Bi2Sb2S3Se3 [Cm] / PBE+D3(BJ) / crystal density: 6.504 g/cm³ / mean nearest-neighbour distance: 2.640 Å / lattice constant a: 14.54 Å / unit cell dimension b: 3.929 Å / length of lattice vector c: 8.912 Å / conventional-cell β: 94.03 deg
TeSe2 [P1] / PBEsol / crystal density: 6.088 g/cm³ / mean nearest-neighbour distance: 2.560 Å / Te–neighbour distance averaged over the 2 closest atoms: 2.672 Å / Se–neighbour distance averaged over the 2 closest atoms: 2.588 Å
TiSe₂O₆ [P2₁/c] / PBEsol / crystal density: 3.961 g/cm³ / mean nearest-neighbour distance: 1.740 Å / lattice constant a: 4.766 Å / unit cell dimension b: 8.342 Å / length of lattice vector c: 6.790 Å / conventional-cell β: 110.4 deg; vs expt.: a = 4.741, b = 8.255, c = 6.755 Å (crystal structure determination, on the paper's own axes)
Ag₃InO₂ [Pmma] / PBE / crystal density: 6.511 g/cm³ / mean nearest-neighbour distance: 2.131 Å / lattice constant a: 7.788 Å / unit cell dimension b: 6.314 Å / length of lattice vector c: 4.880 Å / Ag–neighbour distance averaged over the 2 closest atoms: 2.095 Å
In₂ScN₃ [Immm] / r2SCAN / crystal density: 7.121 g/cm³ / mean nearest-neighbour distance: 2.285 Å / lattice constant a: 3.269 Å / unit cell dimension b: 4.651 Å / length of lattice vector c: 9.712 Å / Sc–neighbour distance averaged over the 6 closest atoms: 2.287 Å
ZnMgSiO₄ [Imma] / PBEsol / crystal density: 4.510 g/cm³ / mean nearest-neighbour distance: 1.785 Å / lattice constant a: 5.705 Å / unit cell dimension b: 5.785 Å / length of lattice vector c: 8.111 Å / Si–neighbour distance averaged over the 4 closest atoms: 1.668 Å
ordered Sc₀.₂₅In₀.₇₅N [Pm3̄m] / r2SCAN / crystal density: 7.489 g/cm³ / mean nearest-neighbour distance: 2.311 Å / lattice constant a: 4.622 Å / Sc–neighbour distance averaged over the 6 closest atoms: 2.311 Å / In–neighbour distance averaged over the 6 closest atoms: 2.311 Å
GaYIn₂Sc₄N₈ [Immm] / PBE / crystal density: 5.786 g/cm³ / mean nearest-neighbour distance: 2.263 Å / lattice constant a: 6.463 Å / unit cell dimension b: 6.470 Å / length of lattice vector c: 9.335 Å / Y–neighbour distance averaged over the 6 closest atoms: 2.313 Å
PtPd₃SiGe₃ [Imm2] / r2SCAN / crystal density: 10.22 g/cm³ / mean nearest-neighbour distance: 2.516 Å / lattice constant a: 4.920 Å / unit cell dimension b: 4.940 Å / length of lattice vector c: 10.16 Å / Pd–neighbour distance averaged over the 6 closest atoms: 2.585 Å
Cu₂Sn₄CdCaO₈ [I4mm] / r2SCAN+D3(BJ) / crystal density: 6.314 g/cm³ / mean nearest-neighbour distance: 2.101 Å / lattice constant a: 5.448 Å / length of lattice vector c: 15.64 Å / Ca–neighbour distance averaged over the 4 closest atoms: 2.265 Å / Cd–neighbour distance averaged over the 4 closest atoms: 2.219 Å
ordered Mg₀.₂₅Cd₀.₇₅O [Pm3̄m] / PBE / crystal density: 6.839 g/cm³ / mean nearest-neighbour distance: 2.346 Å / lattice constant a: 4.692 Å / Cd–neighbour distance averaged over the 6 closest atoms: 2.346 Å / Mg–neighbour distance averaged over the 6 closest atoms: 2.346 Å
TaV2B6 [R-3m] / PBE / crystal density: 7.651 g/cm³ / mean nearest-neighbour distance: 1.943 Å / lattice constant a: 5.255 Å / length of lattice vector c: 9.467 Å / V–neighbour distance averaged over the 12 closest atoms: 2.355 Å / Ta–neighbour distance averaged over the 12 closest atoms: 2.363 Å
Fe₄MoHf [P6₃mc] / PBEsol (remark: doubtful) / crystal density: 11.07 g/cm³ / mean nearest-neighbour distance: 2.459 Å / lattice constant a: 4.705 Å / length of lattice vector c: 7.790 Å / Mo–neighbour distance averaged over the 16 closest atoms: 2.801 Å
GaAlIn₆P₈ [P1] / PBE / crystal density: 4.299 g/cm³ / mean nearest-neighbour distance: 2.481 Å / lattice constant a: 7.926 Å / unit cell dimension b: 7.942 Å / length of lattice vector c: 8.242 Å / Ga–neighbour distance averaged over the 4 closest atoms: 2.442 Å
Ba₂GeSe₂S₂ [P2₁/m] / r2SCAN / crystal density: 4.551 g/cm³ / mean nearest-neighbour distance: 2.522 Å / lattice constant a: 6.799 Å / unit cell dimension b: 7.114 Å / length of lattice vector c: 9.103 Å / conventional-cell β: 109.4 deg
Ge₂Bi₂S₂Te₃ [Cm] / PBEsol / crystal density: 6.553 g/cm³ / mean nearest-neighbour distance: 2.673 Å / lattice constant a: 13.10 Å / unit cell dimension b: 5.869 Å / length of lattice vector c: 9.331 Å / conventional-cell β: 134.5 deg
GaInPAs [I2₁2₁2₁] / PBE / crystal density: 4.838 g/cm³ / mean nearest-neighbour distance: 2.475 Å / lattice constant a: 5.853 Å / unit cell dimension b: 5.857 Å / length of lattice vector c: 11.63 Å / In–neighbour distance averaged over the 4 closest atoms: 2.620 Å
Sb₄S₃Te₂Se [Pm] / r2SCAN+D3(BJ) / crystal density: 5.387 g/cm³ / mean nearest-neighbour distance: 2.620 Å / lattice constant a: 11.54 Å / unit cell dimension b: 3.999 Å / length of lattice vector c: 12.26 Å / conventional-cell β: 91.56 deg
HfZrTiMoSi8 [P2] / PBE / crystal density: 5.854 g/cm³ / mean nearest-neighbour distance: 2.561 Å / lattice constant a: 6.069 Å / unit cell dimension b: 4.903 Å / length of lattice vector c: 6.088 Å / conventional-cell β: 92.10 deg
ZrHfSr₂O₆ [R3m] / PBE / crystal density: 6.239 g/cm³ / lattice constant a: 5.873 Å / length of lattice vector c: 14.46 Å
Cr₂Ag₆O₈BrCl [P4mm] / LDA / crystal density: 6.181 g/cm³ / mean nearest-neighbour distance: 1.997 Å / lattice constant a: 7.162 Å / length of lattice vector c: 5.208 Å / Cl–neighbour distance averaged over the 6 closest atoms: 2.604 Å / Br–neighbour distance averaged over the 6 closest atoms: 2.669 Å
Zn6Te2SSe3 [C2] / PBEsol / crystal density: 5.380 g/cm³ / mean nearest-neighbour distance: 2.424 Å / lattice constant a: 12.81 Å / unit cell dimension b: 5.729 Å / length of lattice vector c: 8.120 Å / conventional-cell β: 108.4 deg
Ga₂Te₃ [Cc] / PBE / crystal density: 5.223 g/cm³ / mean nearest-neighbour distance: 2.632 Å / lattice constant a: 12.90 Å / unit cell dimension b: 7.394 Å / length of lattice vector c: 8.082 Å / conventional-cell β: 120.5 deg; vs expt.: Ga2Te3 (cubic, F-43m): density = 5.57 g/cm³ (298 K)
AlGaInYN₄ [Cm] / PBEsol / crystal density: 5.404 g/cm³ / mean nearest-neighbour distance: 1.975 Å / lattice constant a: 12.47 Å / unit cell dimension b: 3.396 Å / length of lattice vector c: 5.800 Å / conventional-cell β: 116.9 deg
ordered ZnSe₀.₂₅S₀.₇₅ [P4̄3m] / PBEsol / crystal density: 4.532 g/cm³ / mean nearest-neighbour distance: 2.341 Å / lattice constant a: 5.429 Å / S–neighbour distance averaged over the 4 closest atoms: 2.331 Å
AlGa3As3Sb [Pmm2] / r2SCAN / crystal density: 4.995 g/cm³ / mean nearest-neighbour distance: 2.480 Å / lattice constant a: 4.096 Å / unit cell dimension b: 8.196 Å / length of lattice vector c: 5.771 Å / Al–neighbour distance averaged over the 4 closest atoms: 2.478 Å
HgCdMg₆F₁₆ [C2/m] / r2SCAN / crystal density: 4.411 g/cm³ / mean nearest-neighbour distance: 1.997 Å / lattice constant a: 9.400 Å / unit cell dimension b: 6.242 Å / length of lattice vector c: 10.81 Å / conventional-cell β: 115.2 deg
Li₂Na₂Se₃S [P3m1] / PBE / crystal density: 3.072 g/cm³ / mean nearest-neighbour distance: 2.635 Å / lattice constant a: 4.433 Å / length of lattice vector c: 10.45 Å / average nearest-neighbor distance for sulfur atoms: 2.307 Å / average nearest-neighbor distance for selenium atoms: 2.432 Å
Sn₄Ge₂HfSiO₁₆ [Fmmm] / r2SCAN / crystal density: 6.870 g/cm³ / mean nearest-neighbour distance: 1.928 Å / lattice constant a: 6.153 Å / unit cell dimension b: 12.91 Å / length of lattice vector c: 13.17 Å / Si–neighbour distance averaged over the 6 closest atoms: 1.848 Å
PtPd₅Ge₃ [Amm2] / LDA / crystal density: 12.04 g/cm³ / mean nearest-neighbour distance: 2.495 Å / lattice constant a: 3.406 Å / unit cell dimension b: 11.48 Å / length of lattice vector c: 6.665 Å / Pd–neighbour distance averaged over the 4 closest atoms: 2.540 Å
Pt4GeSi3 [Pm] / PBE / crystal density: 12.34 g/cm³ / mean nearest-neighbour distance: 2.445 Å / lattice constant a: 5.711 Å / unit cell dimension b: 3.660 Å / length of lattice vector c: 6.034 Å / conventional-cell β: 90.21 deg
SnCs₂BrCl₂I₃ [Cm] / PBE / crystal density: 3.903 g/cm³ / mean nearest-neighbour distance: 2.985 Å / lattice constant a: 11.62 Å / unit cell dimension b: 11.46 Å / length of lattice vector c: 8.216 Å / conventional-cell β: 134.6 deg